Calculated properties

* skutterudite rhodium triarsenide: PBE+D3 cell length a 8.473 Å [experiment: a = 8.443 Å (skutterudite, 298 K)]
* orthorhombic KIn(TeO3)2 (Pnma): r²SCANh cell length a 13.368 Å, unit cell dimension b 5.836 Å, cell parameter along the c axis 8.298 Å [experiment: a = 13.304, b = 5.834, c = 8.251 Å (298 K, diffraction, on the paper's own axes)]
* CaFe4Sb12 skutterudite: PBE+D3 net magnetic moment μ 0.12 μB per atom
* scacchite (manganese(II) chloride) (R-3m): r²SCAN0 computed smallest direct gap 6.52 eV
* chalcopyrite copper aluminum ditelluride, on the r2SCAN+rVV10 structure: mBJ computed smallest direct gap 1.98 eV [experiment: band gap 2.06 eV (chalcopyrite, 300 K)]
* cubic perovskite rubidium calcium fluoride: HSEsol incompressibility 55 GPa [experiment: bulk modulus 50.33 GPa (cubic perovskite, 298 K, adiabatic, from single-crystal elastic constants, ultrasonic pulse)]
* orthorhombic Ba2BiInS5 (Cmc2_1): r²SCANh volume per atom 27.7 Å^3/atom [experiment: volume 27.36 Å³/atom (293 K, diffraction)]
* inverse spinel magnesium ferrite (Imma): B3LYP (remark: the highest of several in any direction) LO(Γ) frequency 707 cm^-1
* orthorhombic Ba8Sn4S15 (Pca2_1): DFT (PBE) volume per atom 29.9 Å^3/atom
* Ruddlesden-Popper strontium orthotitanate: rVV10 volume per atom 14.0 Å^3/atom [experiment: volume 13.58 Å³/atom (diffraction)]
* perovskite KNiF3 (Pm-3m): optB86b-vdW volume per atom 12.9 Å^3/atom
* hexagonal cesium manganese bromide (P6_3/mmc): HSE06+D3 volume per atom 31.6 Å^3/atom [experiment: volume 32.76 Å³/atom (diffraction)]
* beta-Ti3Au (Pm-3n): BLYP volume per atom 17.3 Å^3/atom [experiment: volume 16.54 Å³/atom (diffraction)]
* monoclinic cobalt diphosphide (P2_1/c): DFT (PBEsol) cell length a 5.476 Å, unit cell dimension b 5.486 Å, cell parameter along the c axis 5.557 Å [experiment: a = 5.55, b = 5.54, c = 5.61 Å (powder, on the paper's own axes)]
* AlB2-type thorium disilicide: r2SCAN meta-GGA cohesion energy 5.71 eV per atom
* gamma-Ni31Si12: rev-vdW-DF2 net magnetic moment μ 0.00 μB per atom
* rhombohedral chromium(III) sulfate (R-3): SCAN (remark: in its own antiferromagnetic order) net magnetic moment μ 0.00 μB per atom
* orthorhombic ZrSnS3 (Pnma): PBE0 E_form -1.25 eV per atom
* L21 Ni2ZrAl: r²SCAN+D4 E_form -0.60 eV per atom
* hexagonal Lu5Si3 (P6_3/mcm): B3LYP E_form -0.68 eV per atom
* cubic niobium iron antimonide (F-43m): DFT (PBE) elastic tensor component C33 312 GPa, elastic tensor component C44 65.8 GPa, elastic tensor component C66 65.8 GPa
* monoclinic CaCuP2O7 (P2_1/c): DFT (PBE) (remark: in its own antiferromagnetic order) net magnetic moment μ 0.00 μB per atom
* trigonal magnesium bromide (P-3m1): HSE06+D3 volume per atom 25.5 Å^3/atom
* monoclinic Sm2Mn3Sb4S12 (C2/m): DFT (PBEsol) volume per atom 20.7 Å^3/atom [experiment: volume 22.05 Å³/atom (293 K, diffraction)]
* zinc-blende ZnSe (F-43m): DFT (PBEsol) elastic tensor component C33 88.9 GPa, elastic tensor component C44 39.7 GPa, elastic tensor component C66 39.7 GPa [experiment: C44 40.7 GPa (cubic, single crystal, 298 K)]
* cubic titanium carbide: AM05 volume per atom 9.9 Å^3/atom [experiment: volume 10.13 Å³/atom (diffraction)]
* monoclinic KBaB5O9 (P2_1/c), on the r2SCAN structure: HSE06 with spin-orbit coupling computed E_g 6.80 eV
* VMoO5 (P4/n), on the r2SCAN+U+rVV10 structure: r²SCAN+U+rVV10 with independent particles and HSE06's gap, where absorption reaches 1 per μm computed E_g^opt 3.24 eV [experiment: band gap 1.6 eV (photoacoustic spectroscopy)]
* orthorhombic CsBi3Se5 (Pnma): B3LYP computed E_g 1.85 eV
* Pd (Fm-3m): B3LYP cell length a 3.991 Å [experiment: a = 3.89 Å (fcc, 298 K)]
* rhombohedral sodium lutetium sulfide (R-3m): r²SCAN+rVV10 E_form -2.12 eV per atom
* rock-salt barium sulfide (Fm-3m): r2SCAN meta-GGA E_form -2.43 eV per atom [experiment: formation enthalpy -460 kJ/mol, or -2.384 eV/atom (298 K)]